{"compound": "NbZnCu4", "space_group": "F-43m", "method": "HSE06 hybrid DFT", "min. optical phonon freq. at Γ (imag. as negative) [cm^-1]": 71.48}
{"compound": "Pb5Se4Te", "space_group": "C2/m", "method": "r2SCAN meta-GGA", "min. optical phonon freq. at Γ (imag. as negative) [cm^-1]": 17.28}
{"compound": "W3Ti", "space_group": "P4/mmm", "method": "GGA-PBEsol", "elastic tensor component C13 [GPa]": 206.6, "elastic tensor component C33 [GPa]": 399.7, "elastic tensor component C44 [GPa]": 79.66, "Poisson's ratio ν_H in the Hill approximation": 0.354, "polycrystalline longitudinal elastic wave velocity v_l [km/s]": 4.881, "S-wave velocity of the polycrystalline material [km/s]": 2.321}
{"compound": "PdTe", "space_group": "Cmcm", "method": "SOGGA", "volume [Å³ per atom]": 20.7, "experiment": "PdTe (P63/mmc): volume = 21.17 Å³/atom (diffraction)"}
{"compound": "Tl4O4ClFI2", "space_group": "Fmm2", "method": "r2SCAN+D3(BJ)", "ρ_calc [g/cm³]": 7.256, "mean NN distance [angstrom]": 2.365, "lattice parameter a [angstrom]": 7.566, "unit-cell parameter b [angstrom]": 8.368, "lattice parameter c [angstrom]": 17.20, "average distance between Cl and its 2 nearest neighbours [angstrom]": 2.640}
{"compound": "LiAgMgSiSe3Te", "space_group": "P1", "method": "r2SCAN meta-GGA", "conduction-band effective mass [m0]": 0.24}
{"compound": "MgScIrCu", "space_group": "F-43m", "method": "BEEF-vdW", "volume [Å³ per atom]": 16.4}
{"compound": "Cs2YbCl4", "space_group": "I4/mmm", "system": "at 1.5 GPa", "method": "M06-HF", "remark": "4f levels left out", "calculated min. direct gap [eV]": 10.93}
{"compound": "Ag2AuIn", "space_group": "P4/mmm", "method": "HSE06 hybrid DFT", "elastic tensor component C13 [GPa]": 81.04, "elastic tensor component C33 [GPa]": 110.5, "elastic tensor component C44 [GPa]": 32.18, "Poisson's ratio ν_H in the Hill approximation": 0.410}
{"compound": "LiSrZnF6", "space_group": "P312", "method": "WC", "min. optical phonon freq. at Γ (imag. as negative) [cm^-1]": 51.53}
{"compound": "Li2Al", "space_group": "Cmmm", "method": "PET-OMAD-S (machine-learned potential)", "E_form [eV/atom]": -0.11}
{"compound": "HfSnSe2Te2", "space_group": "C2/m", "method": "rVV10", "mean density of states in a window of roughly ±0.4 eV centred on E_F [states/eV per atom]": 0.231}